SnIn2SrO6 (#148) by r²SCAN → static εr 9.1
AlAuTi (#187) by PBEsol → lowest optical phonon frequency at Γ (imaginary shown as negative) 99.10 1/cm, phonon contribution to the basal-plane electrical resistivity at 300 K 62.39 μΩ cm, phonon-limited resistivity along the c axis at 300 K 22.51 μΩ cm, EPC constant λ 0.444, electronic mean free path at T = 300 K 3.678 nm
CoLuC (#131) by MACE-MPA-0 (machine-learned potential) → atomic volume 14.2 A^3/atom
SnIr (#63) by HISS → density of states N(E) averaged over approximately EF ± 0.4 eV 0.283 states/eV per atom
Ga5IrSc (#123) by PET-OMat-S (machine-learned potential) → lowest optical phonon frequency at Γ (imaginary shown as negative) 83.43 1/cm
HgNiYGe2 (#119), (001) in-plane biaxial strain of +2.25% by MACE-MPA-0 (machine-learned potential) → elastic strain energy 6.141 meV per atom, mean in-plane stress (negative in compression) 2.164 GPa
Al3NPAs (#44), uniaxial strain ∥ [010]: +1%, transverse dimensions constant by HSE06 → calculated direct band gap 1.190 eV
SrGe2Te3 (#164) by PBEsol → lowest optical phonon frequency at Γ (imaginary shown as negative) 21.34 1/cm
Cs2PoBr6 (#225) by r²SCAN → atomic volume 38.6 A^3/atom [measured: volume 36.87 Å³/atom (diffraction)]
Cu3AsTe2Se2 (C2), +1% uniaxial strain along [001] by SevenNet-l3i5 (machine-learned potential) → elastic strain energy 0.189 meV per atom, tension-positive uniaxial stress 0.258 GPa
NiV4 (#12), (001) in-plane biaxial strain of +1.5% by r²SCAN → lowest optical phonon frequency at Γ (imaginary shown as negative) 126.6 1/cm
YClBr2 (C2/m), +0.75% biaxial strain in the (001) plane by LDA → elastic strain energy 0.391 meV per atom, mean in-plane stress (negative in compression) 0.265 GPa